Simulation summary

Compound & Symmetry & Case & Method & Average volume per atom [Å^3/atom] & observed \\
\hline
NaCl-type yttrium monosulfide & - & - & GGA-PBEsol & 20.3 & volume 20.65 Å³/atom (diffraction) \\
ZrS2 & P63mc & -3% biaxial strain in the (0001) plane & DFT-LDA & 20.2 & - \\
B$_2$NP & P3m1 & +3% biaxial strain in the (10-10) plane & DFT-LDA & 9.0 & - \\
CsNaMoCl$_6$ & P312 & -2.4% biaxial strain in the (0001) plane & MACE-MPA-0 (machine-learned potential) & 35.1 & - \\
In3AlSb4 & I-42m & - & DFT-LDA & 32.3 & - \\
Cs$_3$LaLu$_2$S$_6$ & Cm & - & GGA-PBEsol & 28.3 & - \\
SnSi$_5$C$_6$ & P3m1 & -1.6% biaxial strain in the (0001) plane & GGA-PBEsol & 10.9 & - \\
TiTa$_4$Mo & C2/m & -0.75% uniaxial strain along [100] & r2SCAN+D3(BJ)-ATM+SOC & 17.2 & - \\
HfCoNiSi$_2$ & I-4m2 & - & vdW-DF-C09 & 13.3 & - \\
Nb$_4$AsP$_3$ & Pmm2 & -4.5% biaxial strain in the (001) plane & GGA-PBEsol & 15.3 & - \\
MgCdHf$_2$O$_6$ & Amm2 & - & BEEF-vdW & 12.0 & - \\
Au$_2$BrI & P-42$_1$m & at 1 GPa & rVV10 & 29.2 & - \\
B$_3$AlP$_3$As & Amm2 & - & GGA-PBEsol & 14.2 & - \\
NaMgAs & F-43m & - & GGA-PBEsol & 22.9 & NaMgAs (P4/nmm): volume 23.18 Å³/atom (diffraction) \\
θ-Al$_2$Cu & - & - & OFR2 & 14.3 & volume 14.96 Å³/atom (diffraction) \\
PtAu$_2$ & C2/m & - & r²SCAN & 16.7 & - \\